Calculated properties

Formula; Space group; Case; lab value; Method; Computed electronic band gap [eV]
trigonal ordered Sn0.75Ge0.25Se2; P-3m1, no. 164; ultrathin sheet, 1 layer; -; HSEsol; 1.01
gold(311) surface; -; 12.5 Å film; bulk Au (Fm-3m): band gap 0 eV (a metal, no gap); PBEsol; 0.00